Simulation summary

With r2SCAN meta-GGA, we obtain for monoclinic WO3 in P21/c (-3% uniaxial strain along [100]) a lattice constant a of 7.267 Å, a lattice constant b of 7.423 Å, a lattice constant c of 10.74 Å, a density of 7.367 g/cm³, a mean distance to the nearest neighbour of 1.791 Å and a shortest distance from W to its first shell of neighbours of 1.748 Å. In the lab, WO3 (monoclinic, P21/c) shows a = 7.297, b = 7.528, c = 7.68 Å (powder, P21/n setting, XRD Rietveld refinement, on the paper's own axes). In the lab, unstrained WO3 (P21/c) shows a density of 7.16 g/cm³ (crystalline, approximate). With HSE06 hybrid DFT, we obtain for CdPb3Se3Te in R3m a lattice constant a of 10.20 Å, a lattice constant c of 8.740 Å, a density of 6.945 g/cm³ and a mean distance to the nearest neighbour of 2.746 Å.